Compound & Symmetry & Case & observed & Theory & Remark & Highest optical phonon frequency at Γ [cm-1] \\
\hline
PbVZr & I4/mmm & keeping the ZrVSb lattice & - & PBEsol & without LO-TO splitting & 283 \\
Ba2GeSe4 & Ama2 & - & - & PBEsol & without LO-TO splitting & 271 \\
Ba2PtAu & Amm2 & at 6 GPa & - & PBEsol & without LO-TO splitting & 129 \\
Al8PdTi2 & P4/mmm & - & - & PBEsol & without LO-TO splitting & 351 \\
Hg2SeTe2Zn & Imm2 & -1.2% [100] uniaxial strain & - & Stillinger-Weber (force field) & without LO-TO splitting & 295 \\
Nb11Os & Immm & - & - & r²SCAN & without LO-TO splitting & 238 \\
Cr4NbTi & F-43m & - & - & PBEsol & without LO-TO splitting & 426 \\
V2SiO5 & I41/amd & - & - & r²SCAN & without LO-TO splitting & 979 \\
Cd3Pb2STe4 & R3m & - & - & PBEsol & without LO-TO splitting & 177 \\
Al2In2N3P & Cm & +1.5% [001] uniaxial strain, lateral dimensions fixed & - & PET-OMat-S+D3(BJ) (machine-learned potential) & without LO-TO splitting & 668 \\
CaCuAs & P63/mmc & - & - & PET-OMAD-S (machine-learned potential) & without LO-TO splitting & 241 \\
CrHf2N3 & Immm & +1.5% (001) biaxial strain & - & PBEsol & without LO-TO splitting & 615 \\
YNbO4 & F-43m & - & YNbO4 (M fergusonite (monoclinic), C2/c): highest zone-centre phonon 832 cm⁻¹ (Raman-active modes only, Raman spectroscopy) & SevenNet-0+D3(BJ) (machine-learned potential) & without LO-TO splitting & 935 \\
O10Sr4Ti3 & I4/mmm & +1.6% biaxial strain parallel to (110), zero out-of-plane strain & - & PBEsol & without LO-TO splitting & 686 \\
TaNb5N6 & P-6m2 & - & - & MACE-MPA-0 (machine-learned potential) & without LO-TO splitting & 621 \\
C4Ge3Si & Pm & - & - & PET-OMAD-S (machine-learned potential) & without LO-TO splitting & 1105 \\
AgCNO & Cmcm & +2% (100) biaxial strain & - & r²SCAN+D3(BJ) & without LO-TO splitting & 2182 \\
Ag3Pd2 & R-3m & - & - & PET-OMat-S (machine-learned potential) & without LO-TO splitting & 182 \\
InSiTe4TlZn & I222 & +0.5% [100] uniaxial strain & - & r²SCAN & without LO-TO splitting & 346 \\
As2Ga & Pa-3 & - & - & r²SCAN & without LO-TO splitting & 271 \\
Ba2Li2S5Zr & C2/m & - & - & r²SCAN & without LO-TO splitting & 454 \\
Cd2Hg2Se5Zn & R3m & - & - & PET-OMat-S (machine-learned potential) & without LO-TO splitting & 203 \\
elemental phosphorus & P2/m & +0.5% [010] uniaxial strain & unstrained P (orthorhombic A17 black phosphorus, Cmce): highest zone-centre phonon 467 cm⁻¹ (Raman) & rVV10 & without LO-TO splitting & 446 \\
Cs2F6NaRh & Fm-3m & +3% (001) biaxial strain & - & r²SCAN & without LO-TO splitting & 509 \\